{"compound": "orthorhombic antiperovskite OSiSr3", "method": "r²SCAN", "dE_g/dT due to thermal expansion at 300 K [meV/K]": 0.08, "implicit (lattice dilation) part of the zero-point bandgap correction [meV]": 12, "thermal expansion (TE) correction to the static-lattice bandgap at 300 K [meV]": 33}
{"compound": "zincblende MgSe", "space_group": "F-43m, no. 216", "lab value": "MgSe (rock-salt, Fm-3m): electronic permittivity 5.95", "method": "r²SCAN", "bandgap temperature coefficient dE_g/dT at 300 K [meV/K]": -1.00, "energy gap shift due to zero-point motion [meV]": -195, "ΔEg at 300 K relative to the static-lattice gap [meV]": -404, "change in band gap from 0 to 300 K [meV]": -209, "orientationally averaged clamped-ion permittivity": 4.20}
{"compound": "delafossite AlCuO2", "space_group": "R-3m, no. 166", "lab value": "electronic permittivity 5.1 (single crystal, in the basal plane, fit to refractive-index dispersion from interference fringes)", "method": "r²SCAN", "bandgap temperature coefficient dE_g/dT at 300 K [meV/K]": -0.36, "energy gap shift due to zero-point motion [meV]": -312, "ΔEg at 300 K relative to the static-lattice gap [meV]": -375, "change in band gap from 0 to 300 K [meV]": -63, "orientationally averaged clamped-ion permittivity": 5.30}
{"compound": "monoclinic Al7N8Y", "space_group": "Cm, no. 8", "method": "r²SCAN", "explicit (electron-phonon) part of the temperature derivative of the energy gap at 300 K [meV/K]": -0.70, "constant-volume zero-point band-gap renormalisation [meV]": -459, "vibrational correction to the static bandgap at 300 K without lattice expansion [meV]": -574}
{"compound": "monoclinic RuSSb", "space_group": "P2_1/c, no. 14", "method": "r²SCAN", "dE_g/dT due to thermal expansion at 300 K [meV/K]": -0.02, "implicit (lattice dilation) part of the zero-point bandgap correction [meV]": -2, "thermal expansion (TE) correction to the static-lattice bandgap at 300 K [meV]": -6}
{"compound": "monoclinic InO4Ta", "method": "r²SCAN", "explicit (electron-phonon) part of the temperature derivative of the energy gap at 300 K [meV/K]": -0.67, "constant-volume zero-point band-gap renormalisation [meV]": -469, "vibrational correction to the static bandgap at 300 K without lattice expansion [meV]": -579}
{"compound": "monoclinic In2Se5", "space_group": "Cc, no. 9", "method": "r²SCAN", "explicit (electron-phonon) part of the temperature derivative of the energy gap at 300 K [meV/K]": -0.64, "constant-volume zero-point band-gap renormalisation [meV]": -79, "vibrational correction to the static bandgap at 300 K without lattice expansion [meV]": -231}
{"compound": "hexagonal CaO11Ta4", "space_group": "P6_322, no. 182", "method": "r²SCAN", "dE_g/dT due to thermal expansion at 300 K [meV/K]": -0.06, "implicit (lattice dilation) part of the zero-point bandgap correction [meV]": -21, "thermal expansion (TE) correction to the static-lattice bandgap at 300 K [meV]": -32}
{"compound": "Mg3CdTe4", "space_group": "P-43m", "method": "r²SCAN", "bandgap temperature coefficient dE_g/dT at 300 K [meV/K]": -0.65, "energy gap shift due to zero-point motion [meV]": -98, "ΔEg at 300 K relative to the static-lattice gap [meV]": -244, "change in band gap from 0 to 300 K [meV]": -146, "orientationally averaged clamped-ion permittivity": 5.50}
{"compound": "Ca2SnO4", "space_group": "Pbam", "method": "r²SCAN", "dE_g/dT due to thermal expansion at 300 K [meV/K]": -0.19, "implicit (lattice dilation) part of the zero-point bandgap correction [meV]": -50, "thermal expansion (TE) correction to the static-lattice bandgap at 300 K [meV]": -81}
{"compound": "orthorhombic InS", "space_group": "Pnnm, no. 58", "method": "r²SCAN", "explicit (electron-phonon) part of the temperature derivative of the energy gap at 300 K [meV/K]": -0.59, "constant-volume zero-point band-gap renormalisation [meV]": -95, "vibrational correction to the static bandgap at 300 K without lattice expansion [meV]": -225}
{"compound": "Y2HfS5", "space_group": "Pnma", "method": "r²SCAN", "bandgap temperature coefficient dE_g/dT at 300 K [meV/K]": -0.26, "energy gap shift due to zero-point motion [meV]": -93, "ΔEg at 300 K relative to the static-lattice gap [meV]": -135, "change in band gap from 0 to 300 K [meV]": -42, "orientationally averaged clamped-ion permittivity": 7.90}
{"compound": "cubic ordered In0.75Al0.25As", "space_group": "P-43m, no. 215", "method": "r²SCAN", "explicit (electron-phonon) part of the temperature derivative of the energy gap at 300 K [meV/K]": -0.24, "constant-volume zero-point band-gap renormalisation [meV]": -33, "vibrational correction to the static bandgap at 300 K without lattice expansion [meV]": -88}
{"compound": "Na2BeGeCl6", "space_group": "R3", "method": "r²SCAN", "explicit (electron-phonon) part of the temperature derivative of the energy gap at 300 K [meV/K]": -2.81, "constant-volume zero-point band-gap renormalisation [meV]": -730, "vibrational correction to the static bandgap at 300 K without lattice expansion [meV]": -1307}
{"compound": "alpha-FSY", "method": "r²SCAN", "explicit (electron-phonon) part of the temperature derivative of the energy gap at 300 K [meV/K]": -0.38, "constant-volume zero-point band-gap renormalisation [meV]": -167, "vibrational correction to the static bandgap at 300 K without lattice expansion [meV]": -227}
{"compound": "hexagonal CdTe", "space_group": "P6_422, no. 181", "method": "r²SCAN", "dE_g/dT due to thermal expansion at 300 K [meV/K]": -0.11, "implicit (lattice dilation) part of the zero-point bandgap correction [meV]": -11, "thermal expansion (TE) correction to the static-lattice bandgap at 300 K [meV]": -33}
{"compound": "chalcopyrite As2CdSi", "space_group": "I-42d, no. 122", "method": "r²SCAN", "explicit (electron-phonon) part of the temperature derivative of the energy gap at 300 K [meV/K]": -0.21, "constant-volume zero-point band-gap renormalisation [meV]": -37, "vibrational correction to the static bandgap at 300 K without lattice expansion [meV]": -79}
{"compound": "monoclinic O6SbScSr2", "method": "r²SCAN", "explicit (electron-phonon) part of the temperature derivative of the energy gap at 300 K [meV/K]": -0.72, "constant-volume zero-point band-gap renormalisation [meV]": -577, "vibrational correction to the static bandgap at 300 K without lattice expansion [meV]": -687}
{"compound": "monoclinic O7PbTi3", "space_group": "P2_1/m, no. 11", "method": "r²SCAN", "explicit (electron-phonon) part of the temperature derivative of the energy gap at 300 K [meV/K]": -0.44, "constant-volume zero-point band-gap renormalisation [meV]": -507, "vibrational correction to the static bandgap at 300 K without lattice expansion [meV]": -575}
{"compound": "monoclinic Al2Se2Te2Zn", "space_group": "C2, no. 5", "method": "r²SCAN", "dE_g/dT due to thermal expansion at 300 K [meV/K]": -0.02, "implicit (lattice dilation) part of the zero-point bandgap correction [meV]": -3, "thermal expansion (TE) correction to the static-lattice bandgap at 300 K [meV]": -5}
{"compound": "cubic AuHfIn", "space_group": "F-43m, no. 216", "method": "r²SCAN", "explicit (electron-phonon) part of the temperature derivative of the energy gap at 300 K [meV/K]": -0.19, "constant-volume zero-point band-gap renormalisation [meV]": -19, "vibrational correction to the static bandgap at 300 K without lattice expansion [meV]": -63}
{"compound": "Ca2NF", "space_group": "Fd-3m", "method": "r²SCAN", "explicit (electron-phonon) part of the temperature derivative of the energy gap at 300 K [meV/K]": -0.93, "constant-volume zero-point band-gap renormalisation [meV]": -466, "vibrational correction to the static bandgap at 300 K without lattice expansion [meV]": -638}
{"compound": "strontiofluorite (F2Sr)", "method": "r²SCAN", "dE_g/dT due to thermal expansion at 300 K [meV/K]": -0.32, "implicit (lattice dilation) part of the zero-point bandgap correction [meV]": -55, "thermal expansion (TE) correction to the static-lattice bandgap at 300 K [meV]": -118}
{"compound": "luzonite-type In0.25Ga0.75As", "method": "r²SCAN", "bandgap temperature coefficient dE_g/dT at 300 K [meV/K]": -0.31, "energy gap shift due to zero-point motion [meV]": -53, "ΔEg at 300 K relative to the static-lattice gap [meV]": -114, "change in band gap from 0 to 300 K [meV]": -61, "orientationally averaged clamped-ion permittivity": 12.00}